Computed values

r2SCAN run on Ag2MgGeS4 (I-4) finished: r2SCAN electronic dielectric constant = 5.71
r2SCAN run on Ag2MgS4Si (I-42m, No. 121) finished: r2SCAN electronic dielectric constant = 5.28
r2SCAN run on AsS3Sb (Pnma, No. 62) finished: r2SCAN electronic dielectric constant = 10.72
r2SCAN run on BaF5Y (C2/c, No. 15) finished: r2SCAN electronic dielectric constant = 2.43
r2SCAN run on CaNb2O4 (Pbcm) finished: r2SCAN electronic dielectric constant = 7.91
r2SCAN run on orthorhombic CaO3Zr (Pnma, No. 62) finished: r2SCAN electronic dielectric constant = 4.26
r2SCAN run on In4Se8Sn (R3m, No. 160) finished: r2SCAN electronic dielectric constant = 8.85
r2SCAN run on CaP2Sr (P-62m, No. 189) finished: r2SCAN electronic dielectric constant = 6.86
r2SCAN run on CuBC4N4 (P-43m) finished: r2SCAN electronic dielectric constant = 3.00
r2SCAN run on Cu2GeMgTe4 (I-42m, No. 121) finished: r2SCAN electronic dielectric constant = 12.63
r2SCAN run on Bi2O6W (C2/m, No. 12) finished: r2SCAN electronic dielectric constant = 6.14
r2SCAN run on Zn2SnGeP4 (I-4) finished: r2SCAN electronic dielectric constant = 10.56
r2SCAN run on NbO8Rb3 (I-42m, No. 121) finished: r2SCAN electronic dielectric constant = 2.67
r2SCAN run on Cd2CuInS4 (I-42m, No. 121) finished: r2SCAN electronic dielectric constant = 7.19
r2SCAN run on O12P2STaY (Cc, No. 9) finished: r2SCAN electronic dielectric constant = 2.76
r2SCAN run on Na2O12Te4W (C2/c, No. 15) finished: r2SCAN electronic dielectric constant = 4.52
r2SCAN run on CaO4W (I41/a, No. 88) finished: r2SCAN electronic dielectric constant = 3.53 [experimental value: electronic permittivity 3.75 (scheelite, along c)]
r2SCAN run on orthorhombic SeSn (Pnma, No. 62) finished: r2SCAN electronic dielectric constant = 15.03 [experimental value: electronic permittivity 16 (single crystal, along c, 295 K, far-infrared reflectance)]
r2SCAN run on AlGaSb2 (R3m, No. 160) finished: r2SCAN electronic dielectric constant = 12.51
r2SCAN run on NaCu7Ga8O16 (P1) finished: r2SCAN electronic dielectric constant = 5.02
r2SCAN run on Cu2S4SiZn (Pmn21, No. 31) finished: r2SCAN electronic dielectric constant = 6.64
r2SCAN run on O6SbTiTl (P312, No. 149) finished: r2SCAN electronic dielectric constant = 5.47
r2SCAN run on BaGa2Mg2N4 (Cm, No. 8) finished: r2SCAN electronic dielectric constant = 5.79
r2SCAN run on KZnP (P63/mmc) finished: r2SCAN electronic dielectric constant = 6.86